- SnHfS4 (P-3m1, #164), at p = 2 GPa: GLLB-SC computed smallest direct gap 2.361 eV
- HfZrGeTiO8 (I-4, #82), keeping the HfZrGeSiO8 lattice: HSE06 computed smallest direct gap 5.342 eV
- HgSrPBr (Pmm2, #25), -1% uniaxial deformation along [010]: HSE06@PBE computed smallest direct gap 1.576 eV
- Al2BiScO6 (I-42m, #121): PBEsol computed smallest direct gap 2.623 eV
- SrC2-II (C2/c, #15): HSE06 computed smallest direct gap 3.784 eV
- alpha-cristobalite SiO2: PBE0@PBE computed smallest direct gap 8.171 eV [experimental value: SiO2 (P42/mnm): optical gap 8.75 eV (single crystal, 290 K, optical absorption threshold)]
- In2Ga4P5As (Cm), -3.6% uniaxial strain along [100], other dimensions held: HSE06@PBE computed smallest direct gap 1.612 eV
- ordered Hf0.5Zr0.5O2, freestanding sheet, uniaxial strain of -1% in the sheet plane, transverse to the shortest primitive vector: PW91 computed smallest direct gap 4.732 eV